| Compound | Symmetry | Case | Functional | Average volume per atom [Å³ per atom] | observed |
|---|---|---|---|---|---|
| hexagonal molybdenum digermanide | #180 | - | CHGNet 0.3.0 (machine-learned potential) | 15.4 | MoGe2 (Pnma): volume 15.65 Å³/atom (diffraction) |
| 1T-platinum(IV) selenide | #164 | +1% uniaxial strain along [11-20] | DFT-LDA | 19.8 | unstrained PtSe2 (P-3m1): volume 20.18 Å³/atom (diffraction) |
| trigonal K2AlF6 | #164 | at 20 GPa | WC | 10.4 | - |
| Hf4Ni3 | P6/mmm | - | DFT-LDA | 15.4 | - |
| orthorhombic Nb3Cr | #71 | - | DFT (PBEsol) | 16.0 | - |
| TiP-type HfAs | - | +1% biaxial strain in the (0001) plane | PET-OMat-S (machine-learned potential) | 20.2 | - |
| monoclinic Sr2RuFeO6 | #12 | - | PET-OMat-S (machine-learned potential) | 12.4 | - |
| hexagonal SrCuBi | #187 | - | WC | 27.4 | - |